Calculated properties

CaIn$_{2}$SiO$_{6}$ (No. 9) (-3.6% (001) biaxial strain) was studied in PET-OMAD-S (machine-learned potential), where its mean atomic volume equals 12.4 Å³ per atom. CsCl-type IrAl (uniaxially strained by +3% along [110]) was studied in DFT-HSE06, where its computed band gap equals 0.00 eV. Within r²SCAN+D3(BJ), C$_{6}$H$_{8}$N$_{2}$O$_{2}$ (No. 14) (pressure: 2 GPa) is found to have an a-axis length of 3.714 Å, a cell parameter along the b axis of 8.695 Å, a lattice parameter c of 8.653 Å, a theoretical density of 1.693 g/cm^3, an average nearest-neighbor distance ⟨d$_{NN}$⟩ of 1.161 Å and a minimum first-shell coordination distance d$_{min}$ of N of 1.285 Å. When C6H8N2O2 (P21/c) is measured, a = 3.997, b = 8.918, c = 8.925 Å (single crystal, 173 K, single-crystal X-ray diffraction, on the paper's own axes). Within r²SCAN+rVV10, VMo$_{2}$O$_{8}$ (No. 164) is found to have a theoretical density of 3.890 g/cm^3, an average nearest-neighbor distance ⟨d$_{NN}$⟩ of 1.770 Å, an a-axis length of 5.581 Å, a lattice parameter c of 5.867 Å and a V-site bond length averaged over the 6 nearest neighbours of 1.887 Å. MgMnCoPt (No. 216) was studied in r²SCAN+rVV10, where its net spin moment equals 1.27 Bohr magnetons per atom. CoNi4Cu3 (Cmm2) was studied in PET-OMat-S (machine-learned potential), where its heat of formation equals 0.05 eV per atom. Within PET-OMat-S (machine-learned potential), VTiTaSi$_{3}$ (No. 44) is found to have a lowest optical phonon frequency at Γ (imaginary shown as negative) of -63.07 cm-1. Mo$_{3}$PtS$_{4}$Te$_{4}$ (No. 160) was studied in MACE-MPA-0 (machine-learned potential), where its elastic stiffness constant C$_{44}$ equals 18.03 GPa, its Poisson's ratio (Voigt–Reuss–Hill average) equals 0.325, its speed of sound (longitudinal, polycrystalline) equals 3.495 km s⁻¹, its shear sound speed (polycrystalline) equals 1.780 km s⁻¹ and its θ$_{D}$ from elastic constants equals 209.4 K. Within DFT-PBEsol, tantalum pentoxide (Ta$_{2}$O$_{5}$) (No. 12) (uniaxially strained by -2.4% along [100]) is found to have a mean atomic volume of 17.5 Å³ per atom. In the lab, unstrained Ta2O5 (Pmmm) shows a volume of 12.73 Å³/atom (diffraction). AgScSeS (No. 160) was studied in PET-OMAD-S (machine-learned potential), where its heat of formation equals -1.14 eV per atom. Within MACE-MPA-0 (machine-learned potential), Zn2AsN3 (Cmc21) (remark: without LO-TO splitting) is found to have a maximum zone-center phonon frequency (no LO-TO splitting) of 732 cm-1. C$_{3}$H$_{12}$AlN (No. 160) (+2.4% (11$\bar{2}$0) biaxial strain) was studied in HSE06+BSE, where its E$_{b}$^exc of the direct-exciton ground state equals 2.078 eV, its energy of the first bright exciton equals 4.678 eV and its RI at 589 nm (incl. excitons) equals 1.697. Within r²SCAN+rVV10, C6H12N2O4Sn (C2/c) (remark: doubtful) is found to have a hole effective mass (harmonic mean over directions) of 6.282 m_e. Nb$_{2}$Co$_{4}$Si$_{3}$ (No. 164) was studied in DFT-PBEsol, where its theoretical density equals 7.467 g/cm^3, its average nearest-neighbor distance ⟨d$_{NN}$⟩ equals 2.367 Å, its a-axis length equals 3.967 Å, its lattice parameter c equals 8.253 Å and its Si-site bond length averaged over the 14 nearest neighbours equals 2.732 Å. MgBe$_{3}$Se$_{4}$ (No. 215) was studied in DFT-PBEsol, where its lowest optical phonon frequency at Γ (imaginary shown as negative) equals 105.2 cm-1, its mean clamped-ion dielectric constant equals 5.793, its direction-averaged n(0) equals 2.407 and its birefringence Δn (n$_{e}$ − n$_{o}$) equals 0.000. TaGe (No. 216) was studied in DFT-HSE06, where its computed band gap equals 0.00 eV. ZnFeO$_{2}$ (No. 47) was studied in DFT-PBEsol, where its speed of sound (longitudinal, polycrystalline) equals 6.262 km s⁻¹, its shear sound speed (polycrystalline) equals 2.898 km s⁻¹ and its θ$_{D}$ from elastic constants equals 456.1 K. Within MS0, MnP-type WP (Pnma) (+1.5% uniaxial strain along [010]) is found to have a near-Fermi-level density of states (DOS, window half-width ≈ 0.2 eV) of 0.375 states/eV per atom. Within r²SCAN+D3(BJ), C$_{18}$H$_{10}$Se$_{4}$ (No. 2) is found to have a lowest optical phonon frequency at Γ (imaginary shown as negative) of 34.91 cm-1. Within DFT-PBEsol, BeZn3S3Se (Cm) (remark: without LO-TO splitting) is found to have a maximum zone-center phonon frequency (no LO-TO splitting) of 522 cm-1. Co$_{4}$Ni$_{5}$Pt (No. 38) was studied in PET-OMat-S (machine-learned potential), where its heat of formation equals -0.03 eV per atom. Within WC, CuBSeS (No. 81) is found to have a hole effective mass (harmonic mean over directions) of 0.540 m_e. Y$_{2}$AgGe$_{6}$ (No. 38) was studied in DFT (LDA), where its computed band gap equals 0.00 eV. Within DFT-r2SCAN, ZrAu$_{2}$Al (No. 194) (-1.6% (0001) biaxial strain) is found to have an ε$_{⊥}$ (normal to the (0001) plane) of 1.827 %.